Within DFT-HSE06, Ru2La2GeSi in No. 99 is found to have a calculated bandgap of 0.00 eV.
Within DFT-HSE06, Pu2TlKBr8 in No. 10 is found to have a calculated bandgap of 3.12 eV.
Cd2SrP2 in No. 164 was studied in DFT-HSE06, where its calculated bandgap equals 1.48 eV. When it is measured, the band gap is 1.29 eV (a direct gap, at 298 K, by photoluminescence, on a powder).
Zn6Ag5Y3 in No. 71 was studied in DFT-r2SCAN, where its calculated bandgap equals 0.00 eV.
Within DFT-HSE06, KBi2SbO6 in R3 is found to have a calculated bandgap of 3.81 eV.
K5TeO6 in No. 12 was studied in DFT-HSE06, where its calculated bandgap equals 0.68 eV.
Within DFT-HSE06, Rb3UI2Cl6 in C2/m is found to have a calculated bandgap of 1.68 eV.
TaBaRbS4 in No. 62 was studied in DFT-HSE06, where its calculated bandgap equals 3.37 eV.
V4AgS8 in No. 6 was studied in r2SCAN+rVV10, where its calculated bandgap equals 0.00 eV.
Within DFT-r2SCAN, Zn2NiSr2P3 in No. 194 is found to have a calculated bandgap of 0.00 eV.
Within DFT-r2SCAN, Hf2WFe5B2 in P4/mbm is found to have a calculated bandgap of 0.00 eV.
RbTlCaF4 in I4mm was studied in DFT-r2SCAN, where its calculated bandgap equals 4.68 eV.